Computed values

Crystal	Space group	Case	Method	Remark	Result	measured
Cu2CdGeSe2Te2	P1	-	r2SCAN0	-	calculated band gap 1.70 eV	-
HfSSe	-	V_S (q = 0) in a sheet, 36-atom cell, from the pure elements	DFT-PBEsol	-	E_form 3.26 eV	-
PdSiS3	C2/m, #12	Au_Pd, 1 in 6	rVV10	doubtful: the moment doesn't fit the electron count, so bands are partly filled on this k-mesh	net spin magnetisation per cell 0.777 μB; highest spin magnetic moment among all atomic sites 0.236 μB	-
TlCu2InCl6	R-3, #148	He_i (q = 0), 40-atom cell, from the pure elements	MACE-MPA-0 (machine-learned potential)	-	E_form 0.00 eV	-
SrCa2Cu3O6	C2/m, #12	-	PBEsol+DMFT	-	largest persistent d-electron local moment in the paramagnet 0.251 μB; max. d-shell μ_inst 0.897 μB; QP mass enhancement 1.478	-
UAl3	Pm-3m	(111) surface, 4.9 Å film	DFT-PBEsol	not the ground state	mean nearest-neighbor separation 2.743 Å; film thickness (nucleus to nucleus) 2.642 Å; separation of the closest pair of atoms 2.709 Å	-
Cd3ZnS4	Pm	neutral Cd vacancy (site 2 of 6), 32-atom cell	DFT-PBEsol	doubtful	net spin magnetisation per cell 0.319 μB; highest spin magnetic moment among all atomic sites 0.074 μB	-
aluminum tetraoxycarbide	Cmc21, #36	Cl_C, 1 in 4	TM	-	calculated width of the largest electronic gap close to E_F 1.404 eV; calculated energy gap between occupied and unoccupied states 0.662 eV	-
D019 WIr3	P63/mmc	Zr substituting for W, 1 in 6	PET-OMat-S (machine-learned potential)	-	substitution energy E_sub -1.75 eV	-
LaCrCl2F4	I4/mmm	-	optPBE-vdW	-	formation enthalpy -2.97 eV/atom	-
Hf2PdNi3Al2	P3m1	neutral Hf-on-Pd antisite, 32-atom cell, from the pure elements	mBEEF	doubtful: it includes the strain energy of another functional's geometry	E_form 3.15 eV	-
CaCrF6	R-3, #148	-	DFT-PBEsol	-	DOS within ~0.4 eV of E_F 0.513 states/eV per atom; near-E_F spin polarization 100 %; highest spin magnetic moment among all atomic sites 1.687 μB	-
Ag5Al7	Cmmm	-	DFT (r2SCAN)	doubtful: differences from other cells or methods may come from unequal k-meshes, smearings or other settings	DOS within ~0.4 eV of E_F 0.299 states/eV per atom	-
Mg2LaPt2	P2/m	Ca substituting for Mg, 1 in 12	DFT (r2SCAN)	-	substitution energy E_sub 0.62 eV	-
Y2Ag2Sn	P4/mbm, #127	-	DFT (r2SCAN)	-	mean atomic volume 23.7 Å3/atom	-
ordered Mg0.25Cd0.25Zn0.5O	Pmm2, #25	Al_Zn, 1 in 8	PET-OMAD-S (machine-learned potential)	-	substitution energy E_sub -3.27 eV	-
NbWMo3	I4mm, #107	-	PET-OMat-S (machine-learned potential)	-	formation enthalpy -0.05 eV/atom	-
(10-10)-oriented epsilon-indium sulfide surface	-	5.7 Å film	hybrid DFT (HSE06)	-	ionization potential 7.22 eV	-
(111)-oriented antifluorite magnesium silicide surface	-	14.6 Å film	DFT (r2SCAN)	-	γ_surf 0.68 J/m^2	-
Sr3GeO	Pnma	(100) surface, 10.6 Å film	hybrid DFT (HSE06)	-	calculated band gap 0.34 eV	-
Zr2In	P63/mmc, #194	-	DFT (r2SCAN)	-	DOS within ~0.2 eV of E_F 1.006 states/eV per atom	-
Fe3SnC	Pm-3m, #221	Sb_Sn, 1 in 8	DFT-PBEsol	-	DOS within ~0.4 eV of E_F 1.052 states/eV per atom	-
(001)-oriented BaIrGe surface	P213, #198	10.1 Å film	hybrid DFT (HSE06)	-	work function Φ 2.70 eV	-
YMn2Ge2	I4/mmm, #139	-	HISS	-	DOS within ~0.4 eV of E_F 0.223 states/eV per atom; near-E_F spin polarization -27.47 %; highest spin magnetic moment among all atomic sites 4.198 μB	ordered moment 2.23 μB (for Mn, 2 K, neutron powder diffraction)
(100)-oriented SrAg2SbAs surface	P4/nmm, #129	4.6 Å film	hybrid DFT (HSE06)	doubtful: it includes the strain energy of another functional's geometry	γ_surf 0.56 J/m^2	-
Zr2MoN3	C2/m, #12	-	BEEF-vdW	-	calculated band gap 0.00 eV	-
barium copper sulfur fluoride	-	(100) slab, about 8 Å thick, with Br for the outermost F	HLE17	-	electron affinity 3.70 eV	-
(10-10)-oriented PdNi2 surface	P-3m1, #164	6.7 Å film	vdW-DF2	doubtful: it includes the strain energy of another functional's geometry	γ_surf 1.17 J/m^2	-
(100)-oriented ordered W0.25Mo0.75C surface	Pmn21, #31	7.2 Å film	hybrid DFT (HSE06)	doubtful: the k-mesh, or the interpolation on it, may be too coarse	DOS within ~0.2 eV of E_F 0.248 states/eV per atom	-
(10-11)-oriented Au4Zn surface	R-3m, #166	10.0 Å film	hybrid DFT (HSE06)	doubtful: it includes the strain energy of another functional's geometry	γ_surf 0.91 J/m^2	-
TaMn2S6	-	Se_S (next to 2 Mn and 1 Ta) in a sheet, 1 in 18	hybrid DFT (HSE06)	doubtful: this k-mesh is coarse for a metal	work function Φ 5.20 eV	-
Hf3Ta2S5Se5	P3m1	neutral Hf vacancy (next to 3 S and 3 Se), 45-atom cell	r2SCAN+D3(BJ)	-	DOS within ~0.4 eV of E_F 0.347 states/eV per atom	-